PBEsol predicts that monoclinic ordered Sn0.2Ge0.1Si0.7 (space group Cm, monoclinic) (remark: doubtful: the gap is so narrow that the bands may be inverted) has a hole effective mass mh* harmonically averaged over directions of 0.149 m0.
PBE predicts that orthorhombic ordered In0.5Ga0.5P0.5As0.5 (space group Pmm2, orthorhombic) (+1% biaxial strain in the (100) plane) has a strain energy per atom of 1.751 meV atom⁻¹ and a half-trace of the in-plane stress tensor (compression negative) of 1.159 GPa.
HSE06@PBE predicts that SnGeSi2O8 (space group Cmm2) has a calculated direct band gap of 4.469 eV.
LDA gives Nb2CP MAX phase an atomic volume of 13 Å^3/atom.
GLLB-SC gives S (space group P3221) an effective mass of electrons of 0.72 m0.
PBE predicts that orthorhombic Co3 Ru1 (space group Cmmm, orthorhombic) has an atomic volume of 12 Å^3/atom.
rSCAN predicts that Nb4TaC2N3 (space group P-6m2) has an atomic volume of 11 Å^3/atom.
PBEsol predicts that tetragonal elemental iron (space group I4/mmm, tetragonal) (-3% biaxial strain in the (100) plane) has a DOS within ~0.4 eV of EF of 1.319 states/eV per atom and a maximum local spin moment of 1.222 μ_B. In experiments on unstrained Fe (fcc, Fm-3m), the ordered moment is 0.7 μB (for Fe, metastable fcc phase).
PET-MAD-S 1.6 (machine-learned potential) gives hexagonal Cl1 F1 Pb1 (space group P63/mmc, hexagonal) (-0.5% uniaxial strain along [0001]) an atomic volume of 21 Å^3/atom. In the lab, unstrained Cl1 F1 Pb1 (P4/nmm) shows a volume of 20.32 Å³/atom (diffraction).
PW91 gives alpha-LiGaO2 (space group R-3m) (-0.5% uniaxial strain along [0001]) a calculated bandgap energy of 3.6 eV. Measurements on unstrained LiGaO2 (Pna21) find a band gap of 5.2 eV.
r²SCAN predicts that cubic Ti1 Zn2 (space group Fd-3m, cubic) has an atomic volume of 15 Å^3/atom. In experiments on Ti1 Zn2 (P63/mmc), the volume is 15.19 Å³/atom (diffraction).
GFN1-xTB (tight binding) predicts that monoclinic S8 Ti5 Tl1 (space group C2/m, monoclinic) (+2.4% biaxial strain in the (001) plane, other dimensions held) has a DOS within ~0.4 eV of EF of 2.335 states/eV per atom, a strain energy per atom of 8.569 meV atom⁻¹ and a half-trace of the in-plane stress tensor (compression negative) of 2.649 GPa.
GW (G0W0 from PBE) predicts that tetragonal stannic oxide (space group P42/nmc, tetragonal) has a calculated bandgap energy of 2.0 eV. As measured, SnO2 (phase not stated) has a band gap of 3.5 eV (before swift heavy ion irradiation).
PBE+D3(BJ) gives hexagonal tungsten disulphide (space group P63/mmc, hexagonal) (+0.75% uniaxial strain along [1-100]) a calculated direct band gap of 1.792 eV. Measurements on unstrained WS2 (P63/mmc) find a smallest direct gap of 1.97 eV (spectroscopic ellipsometry).
PBEsol gives GaAlCO (space group P3m1) (at 5 GPa) an a of 3.262 Å, a c-axis length of 5.027 Å, a density of 4.469 g/cc, an average nearest-neighbor distance of 1.898 Å, a minimum first-shell distance around Al of 1.912 Å and a longest Al bond length in the first coordination shell of 1.937 Å.
r²SCAN predicts that hexagonal Fe6 Ge3 Lu1 Si3 (space group P-6m2, hexagonal) (no spin) (remark: doubtful) has a DOS within ~0.4 eV of EF of 1.181 states/eV per atom.
PBEsol predicts that tetragonal lead zirconium oxide (space group P4mm, tetragonal) has an atomic volume of 14 Å^3/atom. When PbZrO3 (Pbam) is measured, the volume is 14.25 Å³/atom (300 K, diffraction).
PBE predicts that cubic Ag1 Cs1 F6 In1 Rb1 (space group F-43m, cubic) (remark: doubtful: it includes the strain energy of another functional's geometry) has a formation energy from the elements of -2.3 eV/atom.
LDA gives rhombohedral Cl1 Li4 P1 (space group R-3m, rhombohedral) (-1% biaxial strain in the (0001) plane) (remark: doubtful) a hole effective mass mh* harmonically averaged over directions of 0.448 m0.
PBE predicts that tetragonal ordered Hf0.5Zr0.5O2 (space group P-4m2, tetragonal) (+2% uniaxial strain along [100], other dimensions held) has a strain energy per atom of 4.816 meV atom⁻¹ and a longitudinal stress in uniaxial tension (+) or compression (−) of 6.728 GPa.
SevenNet-l3i5 (machine-learned potential) predicts that rhombohedral cadmium titanium oxide (space group R3c, rhombohedral) has an energy difference ΔE with respect to the Imma phase of -10.85 meV atom⁻¹.
PBE predicts that tetragonal ordered PbHf0.5Zr0.5O3 (space group P4/mmm, tetragonal) (remark: doubtful) has a hole effective mass mh* harmonically averaged over directions of 1.764 m0.
PBEsol gives hexagonal N3 Ta1 W2 (space group P-62c, hexagonal) a formation energy from the elements of -0.7 eV/atom.
PBE+D3(BJ) predicts that monoclinic tellurium (space group C2/m, monoclinic) (remark: doubtful: it relaxed to a cell whose proportions differ from the given one's by over 8%) has an atomic volume of 32 Å^3/atom. When Te (P3121) is measured, the volume is 33.94 Å³/atom (diffraction).